First-principles data

tetragonal CrN (I4/mmm); GGA-PBEsol; average volume per atom: 8 A^3/atom; vs lab value: CrN (Fm-3m): volume = 8.92 Å³/atom (diffraction)
AsGa, ε_biax = +1.5% in the (110) plane; r2SCAN+D3(BJ); average volume per atom: 23 A^3/atom; vs lab value: unstrained AsGa (F-43m): volume = 22.59 Å³/atom (diffraction)